optB88-vdW predicts that BaCuSeF (P4/nmm) has a lattice constant a of 4.250 Å and a c-axis lattice parameter of 9.109 Å. In the lab, it shows a = 4.239, c = 9.122 Å. r2SCAN+rVV10 predicts that stannite Cu2ZnGeSe4 has a lattice constant a of 5.551 Å and a c-axis lattice parameter of 11.144 Å. Experimentally, Cu2ZnGeSe4 (I-42m) has a = 5.61, c = 11.047 Å (stannite, 300 K).